Computed values

With G0W0 from r²SCAN, we obtain for HfCdBaTe4 [#40] (start: r²SCAN) a min. E_g^dir (G0W0, r2SCAN start) of 3.16 eV and a smallest vertical gap minus band gap by single-shot GW on r2SCAN orbitals of 0.04 eV.
With G0W0 from r²SCAN, we obtain for CaTl2Te2 [#164] (start: r²SCAN) a min. E_g^dir (G0W0, r2SCAN start) of 2.26 eV and a smallest vertical gap minus band gap by single-shot GW on r2SCAN orbitals of 1.11 eV.
In the lab, ZrBaS3 (Pnma) shows a band gap of 1.7 eV (distorted perovskite, powder, photoluminescence and diffuse reflectance). With G0W0 from r²SCAN, we obtain for perovskite ZrBaS3 (start: r²SCAN) a min. E_g^dir (G0W0, r2SCAN start) of 1.91 eV and a smallest vertical gap minus band gap by single-shot GW on r2SCAN orbitals of 0.00 eV.
Calculations on Be3Zn2MgTe6 [#122] (start: r²SCAN) with G0W0 from r²SCAN yield a min. E_g^dir (G0W0, r2SCAN start) of 3.32 eV and a smallest vertical gap minus band gap by single-shot GW on r2SCAN orbitals of 0.02 eV.
Calculations on SrCaO4H2 [#10] (start: r²SCAN) with G0W0 from r²SCAN yield a min. E_g^dir (G0W0, r2SCAN start) of 6.14 eV and a smallest vertical gap minus band gap by single-shot GW on r2SCAN orbitals of 0.01 eV.
With G0W0 from r²SCAN, we obtain for Ag4O2N2S [#33] (start: r²SCAN) a min. E_g^dir (G0W0, r2SCAN start) of 2.20 eV and a smallest vertical gap minus band gap by single-shot GW on r2SCAN orbitals of 0.00 eV.
Calculations on GeNb2Mo2S8 [Cmce] (start: r²SCAN) with G0W0 from r²SCAN yield a min. E_g^dir (G0W0, r2SCAN start) of 1.34 eV and a smallest vertical gap minus band gap by single-shot GW on r2SCAN orbitals of 0.37 eV.
With G0W0 from r²SCAN, we obtain for Hf2As4O13 [#4] (start: r²SCAN) a min. E_g^dir (G0W0, r2SCAN start) of 5.71 eV and a smallest vertical gap minus band gap by single-shot GW on r2SCAN orbitals of 0.05 eV.
With G0W0 from r²SCAN, we obtain for alpha-Tb2S3 (remark: 4f levels left out) a min. E_g^dir (G0W0, r2SCAN start) of 1.74 eV and a smallest vertical gap minus band gap by single-shot GW on r2SCAN orbitals of 0.00 eV.
With G0W0 from r²SCAN, we obtain for Mg4CdTe5 [I-4] (start: r²SCAN) a min. E_g^dir (G0W0, r2SCAN start) of 3.82 eV and a smallest vertical gap minus band gap by single-shot GW on r2SCAN orbitals of 0.00 eV.
With G0W0 from r²SCAN, we obtain for orthorhombic HfCaO3 (start: r²SCAN) a min. E_g^dir (G0W0, r2SCAN start) of 6.92 eV and a smallest vertical gap minus band gap by single-shot GW on r2SCAN orbitals of 0.00 eV.
With G0W0 from r²SCAN, we obtain for BaRh2Se4 [P21/m] (start: r²SCAN) a min. E_g^dir (G0W0, r2SCAN start) of 1.63 eV and a smallest vertical gap minus band gap by single-shot GW on r2SCAN orbitals of 0.13 eV.
With G0W0 from r²SCAN, we obtain for InVO4 [Cmcm] a min. E_g^dir (G0W0, r2SCAN start) of 5.37 eV and a smallest vertical gap minus band gap by single-shot GW on r2SCAN orbitals of 0.00 eV.